{"formula": "scandium zirconium sulfide Sc2ZrS4", "sg": "Cmmm, #65", "xc": "HSE", "V/N [A^3/atom]": 19.6}
{"formula": "ordered Cs1.5Li1.5As", "sg": "R-3m, #166", "xc": "GGA-PBEsol", "V/N [A^3/atom]": 32.8}
{"formula": "chalcopyrite BeGeN2", "case": "-0.8% (100) biaxial strain", "xc": "PET-MAD-S 1.6 (machine-learned potential)", "V/N [A^3/atom]": 9.1}
{"formula": "ordered Ti0.5Hf0.5B", "sg": "Amm2, #38", "xc": "SevenNet-l3i5 (machine-learned potential)", "V/N [A^3/atom]": 11.8}
{"formula": "HfTi2Ru3 intermetallic", "sg": "P4/mmm, #123", "xc": "PET-OMAD-S (machine-learned potential)", "V/N [A^3/atom]": 14.9}
{"formula": "NaAgCdSnO4", "sg": "I-4, #82", "xc": "SevenNet-l3i5 (machine-learned potential)", "V/N [A^3/atom]": 16.8}
{"formula": "KLiBe2Bi2", "sg": "P-3m1", "xc": "PET-MAD-S 1.6 (machine-learned potential)", "V/N [A^3/atom]": 23.4}
{"formula": "ZrV2S2Se4", "sg": "C2/m, #12", "xc": "r²SCAN+rVV10", "V/N [A^3/atom]": 21.2}
{"formula": "CrB-type TaB", "case": "+1.6% (001) biaxial strain", "xc": "MACE-MPA-0 (machine-learned potential)", "V/N [A^3/atom]": 11.6, "observed": "unstrained TaB (Cmcm): volume 11.21 Å³/atom (diffraction)"}
{"formula": "ordered MgS0.5Te0.5", "sg": "P3m1, #156", "case": "under an applied pressure of 4 GPa", "xc": "GAM", "V/N [A^3/atom]": 26.4}
{"formula": "B19 MoIr", "xc": "MACE-MPA-0 (machine-learned potential)", "V/N [A^3/atom]": 14.9, "observed": "volume 14.64 Å³/atom (diffraction)"}
{"formula": "ZnThN2", "sg": "Pmmn", "xc": "HSE", "V/N [A^3/atom]": 15.5}